DFT results

We ran DFT (PBEsol) on the NiCoCaP2(100) surface [I-4m2] (5.7 Å thick film) and found that its surface energy is 1.46 J/m2. In the lab, the (10-10) surface of Ru (P63/mmc) shows a work function of 4.6 eV (single crystal, (10-10) face, recommended from several methods). We ran DFT (PBE) on the Ru(10-10) surface (7.0 Å thick film) and found that its work function is 4.81 eV. When CaTiO3 (Pnma) is measured, the volume is 11.17 Å³/atom (diffraction). When cubic CaTiO3 [Pm-3m] is calculated with MACE-MPA-0+D3(BJ) (machine-learned potential), the volume is 11.5 Å³/atom. We ran PBE+D3(BJ) on the (010) surface of Ag3O4 [P21/c] (4.6 Å film) (remark: doubtful: it includes the strain energy of another functional's geometry) and found that its surface energy is 1.22 J/m2. We ran DFT (PBEsol) on a 2D sheet of ordered Al0.5Ga0.5Te0.5Se0.25S0.25 and found that its formation energy is -0.45 eV/atom. When the TaGeSi(0001) surface [P3_212] (13.4 Å thick film) is calculated with DFT (PBE), the mean distance to the nearest neighbour is 2.610 Å, the distance between the film's outermost nuclei is 11.68 Å and the shortest distance between two atoms is 2.533 Å. We ran PET-OMat-S (machine-learned potential) on neutral antisite tin on the aluminum sublattice in SnAlN2H [P-6m2] (vs. pure elements, 30 atoms/cell) and found that its formation energy is 2.57 eV. We ran DFT-LDA on the InNaSe2(11-20) surface [R-3m] (4.0 Å thick film) and found that its ionization potential is 5.85 eV. When Mn2ZrTiO6 [R3] is calculated with DFT (PBEsol), the calculated widest gap near the Fermi level is 1.361 eV and the calculated gap between filled and empty levels is 1.361 eV. We ran DFT (PBE) on Al4YLa [I-4m2] and found that its density of states within about 0.4 eV of the Fermi level is 0.571 states/eV per atom and its energy of mixing from YAl2 and LaAl2 in the Fd-3m structure is 23.84 meV/atom. When the ordered Ga0.5Al0.5N(010) surface [Cm] (7.9 Å thick film) is calculated with DFT (PBE), the mean distance to the nearest neighbour is 1.871 Å, the distance between the film's outermost nuclei is 6.437 Å and the shortest distance between two atoms is 1.794 Å. When In7P5As2 [R3m] is calculated with GFN1-xTB (tight binding), the shear modulus (Hill average) is 20.87 GPa, the Young's modulus (Hill average) is 56.37 GPa, the elastic constant C11 is 95.06 GPa, the elastic constant C12 is 48.83 GPa, the elastic constant C13 is 43.66 GPa and the elastic constant C33 is 103.0 GPa.